r2SCAN gives Pm2TbHoN4 in P2/m a volume per atom of 15.6 A^3/atom. r2SCAN gives FeNi3 in Pnma a volume per atom of 10.9 A^3/atom. In the lab, FeNi3 (Pm-3m) shows a volume of 11.14 Å³/atom (diffraction). r2SCAN+rVV10 gives Fr5PaSe5 in C2/m a volume per atom of 41.7 A^3/atom. r2SCAN predicts that Mg2GaNbN4 in Pmn2_1 has a volume per atom of 12.6 A^3/atom. r2SCAN+rVV10 gives C14H18F2N6O6 in P-1 a volume per atom of 8.7 A^3/atom. Experiment gives it a volume of 9.21 Å³/atom (100 K, diffraction). r2SCAN gives CaIrCu in Imma a volume per atom of 17.1 A^3/atom. r2SCAN+rVV10 gives RbGeIBr2 in P21/m a volume per atom of 35.8 A^3/atom. r2SCAN gives V9GaGeSi in Pmm2 a volume per atom of 13.2 A^3/atom.